Calculated properties

We ran PBE+D3(BJ) on an ultrathin sheet of monoclinic Bi3SbTe6 in Cm (1 layer) and found that its cleavage energy is 0.45 J/m2.
We ran DFT-PBEsol on the point defect Sr_Y in rhombohedral Bi2Pt2YGd in R3m (1 in 4) (remark: doubtful) and found that its net spin moment of the cell is 28.3 μB and its largest spin moment on one atom is 6.828 μB.
We ran PET-OMAD-S (machine-learned potential) on Zr substituting for Nb in BaNbS3 in P63/mmc (1 in 6) and found that its substitution energy is -1.63 eV.
Measurements on ZnSe (cubic, F-43m) find an electron affinity of 4.09 eV. We ran HSEsol on the (10-10) face of wurtzite ZnSe in P6_3mc (6.9 Å film) and found that its electron affinity is 3.45 eV.
When a (001) thin film of Mo (about 8 Å thick, with W for the outermost Mo) is calculated with DFT-PBE, the density of states within about 0.2 eV of the Fermi level is 1.326 states/eV per atom.
When the (110) face of cubic AlP (15.5 Å film) is calculated with r2SCAN0, the ionization energy is 6.79 eV.
When the point defect Sn_Sb in tetragonal Al2PSb in P-4m2 (1 in 8) is calculated with DFT-PBE (remark: doubtful), the net spin moment of the cell is 0.245 μB and the largest spin moment on one atom is 0.028 μB.
When an ultrathin sheet of rhombohedral ZrHfN2I2 in R3m (3 layers) is calculated with HSEsol (remark: doubtful), the electron affinity is 4.01 eV.
We ran DFT (LDA) on the (001) face of monoclinic NaCO2 in P2_1/c (20.8 Å film) and found that its work function is 4.68 eV.
We ran DFT-PBEsol on rhombohedral TiZr2HfN4 in R3m and found that its density of states within about 0.4 eV of the Fermi level is 0.335 states/eV per atom.
Experimentally, CoCl2 (R-3m) has an optical gap of 3.35 eV (single crystal, charge-transfer absorption edge). When CdCl2-type CoCl2 in R-3m is calculated with DFT-PBE, the theoretical band gap is 0.30 eV.
We ran DFT-r2SCAN on MoAsF in R3m and found that its mean electron effective mass is 0.84 m_e.
When a sheet of BiSbTe3 in P21/m (1 layer) is calculated with DFT (LDA) (remark: doubtful: it includes the strain energy of another functional's geometry), the formation energy is -0.10 eV/atom.
We ran DFT (LDA) on the (100) face of tetragonal HgAg2SiTe4 in I-42m (6.2 Å film) and found that its electron affinity is 4.35 eV.
When the (001) face of monoclinic GeSiO4 in P2_1/c (9.4 Å film) is calculated with LAK, the electron affinity is 4.14 eV.
When the (001) face of orthorhombic TiMgN2 in Pnma (10.7 Å film) is calculated with DFT-r2SCAN (remark: doubtful: it includes the strain energy of another functional's geometry), the surface energy is 1.60 J/m2.
When cubic Zn4Li4As3P in P-43m is calculated with DFT-r2SCAN, the formation energy is -0.63 eV/atom.
When NaLi3H4 in Pm-3m is calculated with DFT-PBEsol, the static dielectric constant is 20.5.
We ran RPBE on monoclinic AlGa3P4 in Cm and found that its volume is 21.7 Å³/atom.
When the (100) face of beta-Cu2BaS2 (7.7 Å film) is calculated with DFT-PBEsol, the surface energy is 0.73 J/m2.
When an ultrathin sheet of hexagonal WSeTe in P6_3mc (2 layers) is calculated with PBE+D3(BJ) (remark: doubtful), the ionization energy is 4.00 eV.
We ran r2SCAN+D4 on the (11-20) face of delafossite GaCuO2 in R-3m (4.5 Å film) and found that its surface energy is 1.46 J/m2.
We ran r2SCAN+D3(BJ) on the point defect Cl_S (site 4 of 5) in trigonal Nb4S5Se3 in P3m1 (20% Cl) (remark: doubtful: the average over energy may be far from the value at the Fermi level itself, and can even change the other way) and found that its density of states within about 0.4 eV of the Fermi level is 0.522 states/eV per atom.
We ran DFT-PBE on the (100) face of tetragonal AgLaOS in P4/nmm (16.4 Å film) and found that its surface energy is 0.78 J/m2.